{"formula": "Ru₂AgGa₄", "sg": "I4/mmm, tetragonal", "xc": "DFT-PBEsol", "density of states within about 0.2 eV of the Fermi energy [states/eV per atom]": 0.449, "shear modulus (VRH average) [GPa]": 50.12, "VRH Young's modulus [GPa]": 135.4, "C11 [GPa]": 178.0, "C12 [GPa]": 155.6, "C13 [GPa]": 109.5}
{"formula": "MgHe₂TiF₆", "sg": "Fm3̄m, cubic", "xc": "DFT-PBEsol", "ε_s": 6}
{"formula": "TaRh₂B₄", "sg": "Immm, orthorhombic", "case": "+1.5% uniaxial strain along [001], other dimensions held", "xc": "DFT-PBEsol", "remark": "without LO-TO splitting", "top zone-centre optical mode [1/cm]": 722}
{"formula": "Sc6In3PN2", "sg": "C2/m", "xc": "DFT-r2SCAN", "lattice parameter a [Å]": 5.872, "lattice parameter b [Å]": 10.18, "lattice constant c [Å]": 7.743, "calculated density [g/cm^3]": 4.994, "mean nearest-neighbor separation [Å]": 2.481, "β angle of the conventional unit cell [degrees]": 104.7}
{"formula": "TiMoSi", "sg": "Ima2, orthorhombic", "xc": "r2SCAN+D3(BJ)+SOC", "V/N [Å³/atom]": 15}
{"formula": "Ca₂Co₃Cu", "sg": "R3̄m, rhombohedral", "xc": "MACE-MPA-0 (machine-learned potential)", "bulk modulus K [GPa]": 83}
{"formula": "Sc3Co2Ga", "sg": "P4/mmm", "case": "-1.2% uniaxial strain along [001]", "xc": "WC", "calculated electronic band gap [eV]": 0.0}
{"formula": "AgTaCu₂", "sg": "P6̄m2, hexagonal", "xc": "EAM (force field)", "remark": "without LO-TO splitting", "top zone-centre optical mode [1/cm]": 214}
{"formula": "Mn₂InP₂", "sg": "Cmmm, orthorhombic", "xc": "AM05", "remark": "not the ground state; doubtful: it includes the strain energy of another functional's geometry", "E_form [eV/atom]": -0.1}
{"formula": "ZrTiAg", "sg": "P4/nmm, tetragonal", "xc": "MACE-MPA-0 (machine-learned potential)", "shear modulus (VRH average) [GPa]": 34.03, "VRH Young's modulus [GPa]": 91.40, "C11 [GPa]": 145.2, "C12 [GPa]": 54.09, "C13 [GPa]": 86.12, "C33 [GPa]": 131.7}
{"formula": "barium tin oxide (BaSnO₃)", "sg": "C2/m, monoclinic", "observed": "BaSnO3 (cubic perovskite, Pm-3m): highest zone-centre phonon = 723 cm⁻¹ (single crystal, LO3 mode, flux-grown, far-IR spectroscopy)", "xc": "rVV10", "remark": "without LO-TO splitting", "top zone-centre optical mode [1/cm]": 647}
{"formula": "HfZrSi₂O₈", "sg": "I4̄, tetragonal", "case": "-1.2% biaxial strain in the (001) plane", "xc": "HSEsol", "calculated min. direct gap [eV]": 6.344}
{"formula": "LiTaPtZn", "sg": "F-43m", "xc": "HSE12s", "V/N [Å³/atom]": 14}
{"formula": "Al₅P₂AsSb₂", "sg": "I4̄m2, tetragonal", "xc": "DFT-PBEsol", "V/N [Å³/atom]": 24}
{"formula": "Ca₂CuPtN", "sg": "P4/mmm, tetragonal", "xc": "optB88-vdW", "V/N [Å³/atom]": 18}
{"formula": "TiRu₂AgAl₂", "sg": "Cmmm, orthorhombic", "xc": "r2SCAN+SOC", "E_form [eV/atom]": -0.5}
{"formula": "FeSnF6", "sg": "R-3", "observed": "volume = 14.09 Å³/atom (diffraction)", "xc": "PET-OMat-S (machine-learned potential)", "V/N [Å³/atom]": 15}
{"formula": "In₂Ga₄As₃Sb₃", "sg": "P3m1, trigonal", "xc": "PET-OMat-S+D3(BJ) (machine-learned potential)", "lowest optical phonon frequency at Γ (imaginary shown as negative) [1/cm]": 25.92, "average κ_L at 300 K [W m-1 K-1]": 11.43, "κ_L (⊥ c, 300 K) [W m-1 K-1]": 12.63, "phonon thermal conductivity along the c-axis at 300 K [W m-1 K-1]": 9.023, "average κ_L at 300 K (isotopically pure) [W m-1 K-1]": 11.53}
{"formula": "rhombohedral barium bismuth oxide", "case": "+1.5% biaxial strain in the (11-20) plane", "xc": "r2SCAN+rVV10", "remark": "doubtful: the cells may differ in a second way, such as a distortion that only some of them made, so their differences needn't come from the stated change", "calculated electronic band gap [eV]": 0.3}
{"formula": "calcium selenate (CaSeO₄)", "sg": "I4̄, tetragonal", "xc": "DFT-r2SCAN", "remark": "doubtful", "orientationally averaged effective hole mass (harmonic average) [m₀]": 7.370}
{"formula": "YCuAl", "sg": "C2/m, monoclinic", "xc": "DFT-PBEsol", "speed of sound (longitudinal, polycrystalline) [km/s]": 5.244, "speed of sound (shear waves, polycrystal) [km/s]": 2.869, "Debye temperature derived from elastic moduli [K]": 358.3}
{"formula": "In₄Bi₃Sb", "sg": "P4̄3m, cubic", "xc": "PET-OMAD-S (machine-learned potential)", "maximum phonon frequency at Γ (simulation cell) [1/cm]": 160.3, "mixing energy relative to InSb and InBi in the F4̄3m structure [meV atom⁻¹]": 3.291}
{"formula": "KNa₂YCl₆", "sg": "R3, rhombohedral", "xc": "DFT-r2SCAN", "V/N [Å³/atom]": 28}
{"formula": "Si7C", "sg": "Pmm2", "case": "+2.4% uniaxial strain along [010], other dimensions held", "xc": "GFN1-xTB (tight binding)", "calculated electronic band gap [eV]": 0.0}
{"formula": "Na₂SnZrS₄", "sg": "P2/m, monoclinic", "xc": "DFT-HSE06", "E_form [eV/atom]": -1.3}
{"formula": "distrontium stannate (Sr₂SnO₄)", "sg": "Cmce, orthorhombic", "case": "-3% biaxial strain in the (100) plane", "xc": "mBEEF", "ΔE vs. the undeformed cell [meV atom⁻¹]": 22.81, "mean in-plane stress σ_∥ (positive = tensile) [GPa]": -8.256}
{"formula": "barium monoxide (BaO)", "sg": "P6₃mc, hexagonal", "observed": "BaO (NaCl type, Fm-3m): smallest direct gap = 3.98 eV (single crystal, 2 K, direct gap at X point)", "xc": "r2SCAN+D3(BJ)-ATM", "calculated min. direct gap [eV]": 2.938}
{"formula": "OsSi₄P₄", "sg": "P1, triclinic", "case": "-3% uniaxial strain along [010]", "xc": "DFT-PBEsol", "lowest optical phonon frequency at Γ (imaginary shown as negative) [1/cm]": 180.0, "mean high-frequency relative permittivity": 15.32, "isotropically averaged refractive index n(λ → ∞)": 3.914}
{"formula": "Cu₂ZnSiS₂Se₂", "sg": "Fmm2, orthorhombic", "xc": "DFT-PBEsol", "remark": "without LO-TO splitting", "top zone-centre optical mode [1/cm]": 452}
{"formula": "ZrSnC₂", "sg": "P3m1, trigonal", "xc": "DFT-HSE06", "calculated min. direct gap [eV]": 2.408, "orientationally averaged effective hole mass (harmonic average) [m₀]": 0.822}
{"formula": "BaMgHfSe4", "sg": "P4/nbm", "xc": "DFT-HSE06", "calculated electronic band gap [eV]": 3.5}
{"formula": "2H delafossite silver aluminum oxide", "case": "+1.5% uniaxial strain along [1-100]", "xc": "PET-OMAD-S+D3(BJ) (machine-learned potential)", "average κ_L at 300 K [W m-1 K-1]": 43.35, "κ_L (⊥ c, 300 K) [W m-1 K-1]": 46.84, "phonon thermal conductivity along the c-axis at 300 K [W m-1 K-1]": 36.38, "average κ_L at 300 K (isotopically pure) [W m-1 K-1]": 43.90}